compound & symmetry & system & theory & remark & volume [A^3/atom] & measured \\
\hline
Pb₂Sn₂S₃Te & Pmm2 & -3.6% axial strain in the [100] direction & BEEF-vdW & - & 29 & - \\
Y₄BiTe₃ & Fmmm & - & PET-MAD-S 1.6 (machine-learned potential) & - & 30 & - \\
C₁₂H₈N₂Te₄ & P1̄ & - & HSE06+D3(BJ) & - & 13 & - \\
Sn3Si2 & R-3m & - & GGA-PBEsol & - & 28 & - \\
Y₃As₂Bi & P3̄m1 & ordered P3m1 structure with 17% unlike-atom pairs & r²SCAN & - & 27 & - \\
ordered Ga₀.₈Al₀.₂P & I4̄m2 & 6 GPa & r²SCAN & - & 19 & - \\
HgSe (mercury selenide) & P3₂21 & +1.6% axial strain in the [11̄00] direction & PET-MAD-S 1.6 (machine-learned potential) & - & 28 & unstrained HgSe (F-43m): volume 28.07 Å³/atom (diffraction) \\
Ag5Li3 & P4/mmm & - & r²SCAN & - & 18 & - \\
Sc₃AlSe₃S₃ & R3 & - & HSE & - & 22 & - \\
post-aragonite CaCO3 & Pmmn & at 8 GPa & PET-MAD-S 1.6 (machine-learned potential) & - & 10 & CaCO3 (R-3c) at ambient pressure: volume 12.27 Å³/atom (diffraction) \\
rutile vanadium dioxide & - & -1.5% axial strain in the [110] direction & GGA-PBEsol & - & 10 & unstrained VO2 (P42/mnm): volume 9.77 Å³/atom (diffraction) \\
K₃RbMgP₂ & R3m & - & PET-MAD-S 1.6 (machine-learned potential) & - & 38 & - \\
GeSn₂Zn₃O₆ & P4mm & 1 GPa & r2SCAN+rVV10 & - & 14 & - \\
Ca₂Sb₃AsP₂ & P1 & - & GGA-PBEsol & - & 26 & - \\
Co3CuAl3 & R3m & +3% uniaxial strain along [0001] & GGA-PBEsol & doubtful & 12 & - \\
BaWAs₃ & C2/m & - & r²SCAN & - & 29 & - \\